{"formula": "MgO₃Zn₂", "sg": "Cmc2₁, orthorhombic", "xc": "G0W0 with spin-orbit coupling", "theoretical band-gap energy [eV]": 4.1, "observed": "MgO3Zn2 (alloy, P63mc): band gap 3.99 eV (film, optical transmission)"}